Calculated properties

FeAlO3 (R-3) by r2SCAN+U → density 4.63 g/cm³, energy above competing phases 38 meV/atom
rhombohedral Y₂(SO₄)₃ (yttrium sulfate) (R3̄c) by an estimate of Ce³⁺'s light (PBEsol ΔSCF and a learned potential's force constants, scaled to measurement) → estimated energy of Ce³⁺'s 5d-4f emission 3.93 eV
orthorhombic ScYSrO₄ (Pnma) by r2SCAN → theoretical band gap 4.2 eV
triclinic Cs₆SbTe₅O₁₁F₇ (P1̄) by r2SCAN+rVV10 → formation energy -2.0 eV per atom
Y2Mg11Si (P4/nmm) by r2SCAN → formation energy -0.1 eV per atom
orthorhombic Ir₂SiO₆ (Cmmm) by HSE06 → largest atomic moment 0.39 μB, magnetisation 0.13 T
tetragonal La₂CaSb₂ (P4/mbm) by r2SCAN+rVV10 → surface energy of the lowest termination of the easiest face 0.85 J/m², work function of the lowest termination of the easiest face 3.03 eV
tetragonal Mo₃MnCa₃NaO₁₆ (P4̄) by r2SCAN+rVV10 → shear modulus 35 GPa, Young's modulus 91 GPa